Simulation summary

| formula | space group | system | theory | remark | result | expt. |
|---|---|---|---|---|---|---|
| tetragonal In<sub>2</sub>AlAs<sub>3</sub> | No. 119 | - | MS2 | - | formation energy -0.34 eV/atom | - |
| orthorhombic SrVOF<sub>4</sub> | No. 43 | - | r2SCAN meta-GGA | - | net magnetic moment 0.14 μB/atom | - |
| LiCoSnO4 | Imma | - | PBE+U | - | lattice constant a 5.844 Å; lattice constant b 6.282 Å; lattice constant c 8.413 Å | - |
| cubic In | No. 229 | - | DFT (PBEsol) | - | volume 25.8 Å³/atom | In (I4/mmm): volume 26.14 Å³/atom (diffraction) |
| tetragonal BaTiO<sub>3</sub> | - | under an applied pressure of 7.5 GPa | PET-OMat-S (machine-learned potential) | without LO-TO splitting | highest zone-center phonon frequency 517 cm-1 | BaTiO3 (P4mm) at ambient pressure: highest zone-centre phonon 519 cm⁻¹ (polycrystal, Raman) |
| orthorhombic HfGe<sub>2</sub>SiO<sub>8</sub> | No. 65 | +1.2% uniaxial strain parallel to [010] | DFT (PBEsol) | - | lattice constant a 6.231 Å; lattice constant b 6.470 Å; lattice constant c 5.862 Å; density 6.743 g/cm³; mean distance to the nearest neighbour 1.867 Å; shortest distance from Hf to its first shell of neighbours 2.033 Å | - |
| orthorhombic KLaTi<sub>2</sub>O<sub>6</sub> | No. 38 | - | DFT (PBE) | - | mean electron effective mass 1.01 m_e | - |
| hexagonal Ca<sub>2</sub>GeO<sub>4</sub> | No. 186 | - | HSE03 | - | theoretical smallest direct gap 4.228 eV | - |
| B8 FeO | No. 194 | +4.5% uniaxial strain parallel to [11-20] | DFT (PBE) | - | net magnetic moment 0.00 μB/atom | - |
| cubic Li<sub>2</sub>MgPb | No. 225 | - | DFT (PBEsol) | - | lowest optical phonon at the zone centre (negative if imaginary) 131.1 cm⁻¹ | - |
| hexagonal CsCuCl<sub>3</sub> | No. 194 | - | CHGNet 0.3.0 (machine-learned potential) | - | volume 27.9 Å³/atom | CsCuCl3 (P6122): volume 26.94 Å³/atom (diffraction) |
| orthorhombic TiVSi<sub>4</sub> | No. 22 | -2% (100) biaxial strain | DFT (PBEsol) | - | density of states within about 0.2 eV of the Fermi level 0.292 states/eV per atom; energy relative to the unstrained cell 14.43 meV/atom; mean in-plane stress, positive in tension -9.273 GPa | - |
| monoclinic In<sub>2</sub>Al<sub>3</sub>As<sub>5</sub> | No. 5 | +2% biaxial strain parallel to (001), zero out-of-plane strain | SevenNet-l3i5+D3(BJ) (machine-learned potential) | - | energy relative to the unstrained cell 8.570 meV/atom; mean in-plane stress, positive in tension 2.638 GPa | - |
| alpha-Ti | P63/mmc | - | GFN1-xTB (tight binding) | - | volume 18.2 Å³/atom | volume 17.66 Å³/atom (diffraction) |
| rock salt CrN | No. 225 | - | PBEsol+SOC | not the ground state | density of states within about 0.2 eV of the Fermi level 1.224 states/eV per atom; mean Fermi velocity 2.435 10⁵ m/s; largest spin moment on one atom 1.735 μB | ordered moment 2.4 μB (for Cr, in the orthorhombic phase below the Néel point, by neutron diffraction) |
| Y2Ga5N7 | R-3m | - | PET-MAD-S 1.6 (machine-learned potential) | - | lowest optical phonon at the zone centre (negative if imaginary) -72.02 cm⁻¹ | - |
| HfZrSn<sub>2</sub>Se<sub>8</sub> | - | sheet, constrained to the HfZrSn<sub>2</sub>S<sub>8</sub> lattice | r2SCAN meta-GGA | - | ionization energy 5.80 eV | - |
| trigonal MnZnOS | No. 156 | -2.25% uniaxial strain parallel to [0001] | DFT (PBE) | - | lattice constant a 3.672 Å; lattice constant c 5.687 Å; density 4.211 g/cm³; mean distance to the nearest neighbour 2.108 Å; shortest distance from Mn to its first shell of neighbours 2.156 Å; longest distance from Mn to its first shell of neighbours 2.156 Å | - |
| zabuyelite (Li2CO3) | C2/c | +1.6% biaxial strain in the (001) plane | HSE06@PBE | - | theoretical band gap 7.19 eV | unstrained Li2CO3 (C2/c): optical gap 7.5 eV (roughly, between 7.1 and 7.6 eV by the onset's assumed shape, at 295 K, by reflection electron energy loss spectroscopy) |
| trigonal AlGaN<sub>2</sub> | No. 156 | - | MACE-MPA-0 (machine-learned potential) | - | volume 11.2 Å³/atom | - |
| trigonal Sn<sub>3</sub>PtSe<sub>8</sub> | No. 164 | +1.6% (0001) biaxial strain | PBE0 | - | theoretical smallest direct gap 1.874 eV | - |
| orthorhombic NbMo<sub>3</sub>S<sub>8</sub> | No. 25 | +2.4% (010) biaxial strain | PBE+D3(BJ) | - | volume 18.2 Å³/atom | - |
| CdI2-type HfSe<sub>2</sub> | - | -2% (0001) biaxial strain | DFT-LDA | without LO-TO splitting | highest zone-center phonon frequency 228 cm-1 | - |
| hexagonal IrCu | No. 187 | - | PET-OMat-S (machine-learned potential) | - | elastic constant C44 48.44 GPa; Poisson's ratio (Hill average) 0.339; longitudinal speed of sound in a polycrystal 4.570 km/s; transverse speed of sound in a polycrystal 2.256 km/s; elastic Debye temperature 316.6 K | - |
| monoclinic BiVTe<sub>4</sub> | No. 10 | -3.6% biaxial strain parallel to (001), zero out-of-plane strain | DFT (PBEsol) | doubtful | energy relative to the unstrained cell 23.03 meV/atom | - |
| rhombohedral WSTe | No. 160 | - | DFT (PBE) | - | theoretical smallest direct gap 1.414 eV | - |
| Ni2Cu | I4/mmm | - | r2SCAN+rVV10 | doubtful: it includes the strain energy of another functional's geometry | formation energy 0.06 eV/atom | - |
| orthorhombic RbBaFeO<sub>3</sub> | No. 64 | - | PBE+U | - | formation energy -2.20 eV/atom | - |
| α-WB | I41/amd | -2% uniaxial strain along [110] | r2SCAN meta-GGA | - | mean transverse strain 0.476 % | - |
| trigonal B<sub>2</sub>NSb | No. 156 | - | rev-vdW-DF2 | - | formation energy 0.74 eV/atom | - |
| L10 TiGa | No. 123 | +1.2% (001) biaxial strain | r2SCAN meta-GGA | without LO-TO splitting | highest zone-center phonon frequency 272 cm-1 | - |
| TlBiS2 | R-3m | -0.75% biaxial strain in the (0001) plane | WC | - | volume 25.9 Å³/atom | unstrained TlBiS2 (R-3m): volume 26.59 Å³/atom (295 K, diffraction) |